Calculated properties

Calculations on RhBi₃ [No. 204] with PBE yield a cell volume per atom of 29.3 Å³ per atom.

Calculations on MnO(SeO₃) [No. 11] with r2SCAN yield a cell volume per atom of 12.3 Å³ per atom. Measurements on MnO(SeO3) (Pnma) find a volume of 13.39 Å³/atom (diffraction).

Calculations on hexagonal ReB₂ with PBE yield a theoretical density of 12.55 g/cm3, a decomposition energy ΔE_d (compound minus competing phases) of -113 meV per atom, an E_coh of 7.21 eV per atom and a Fermi-level density of states of 0.21 per eV per atom. As measured, ReB2 (P63/mmc) has a density of 12.68 g/cm³ (hexagonal, theoretical density).

Calculations on K3P [P63/mmc] with r²SCAN+rVV10 yield a theoretical density of 1.80 g/cm3, a decomposition energy ΔE_d (compound minus competing phases) of -53 meV per atom and an E_coh of 1.94 eV per atom.

With r²SCAN+rVV10, we obtain for CoTeBr [No. 156] a theoretical density of 6.29 g/cm3, a decomposition energy ΔE_d (compound minus competing phases) of 117 meV per atom and an E_coh of 3.28 eV per atom.

With r²SCAN+rVV10, we obtain for NaZnAs [P4/nmm] a cell volume per atom of 19.9 Å³ per atom.

Calculations on NaCl-type SrS with DD-r²SCANH with spin-orbit coupling yield a calculated bandgap of 4.28 eV. As measured, it has a band gap of 4.1 eV.

With r2SCAN, we obtain for Mn3Ni8Cu2Ga3 [P4/mmm] a calculated bandgap of 0.00 eV.